Simulation summary

[DFT (r2SCAN)] intermetallic LaAu in Pnma, no. 62: a-axis length = 7.623 Å, lattice constant b = 4.868 Å, c-axis lattice parameter = 5.938 Å, D_calc = 10.12 g/cm^3, average distance from each atom to its closest neighbor = 3.120 Å, average distance from Au to its 9 nearest neighbors = 3.176 Å; vs experimental value: a = 7.605 Å (single crystal, 295 K, single-crystal X-ray diffraction, on the paper's own axes)
[DFT (r2SCAN)] radium gallium arsenide (RaGaAs) in P3m1, no. 156, (11-20) facet, 8.7 Å film: surface energy per unit area = 0.41 J m-2
[DFT (r2SCAN)] rubidium barium rhodium fluoride (RbBaRhF6) in F-43m, no. 216: a-axis length = 8.253 Å
[DFT (LDA)] yttrium carbide (Y2C) in Fd-3m, no. 227, (001) facet, 12.8 Å film: work function = 2.31 eV; vs experimental value: Y2C (R-3m): work function 2.9 eV (polycrystal, photoelectron spectroscopy)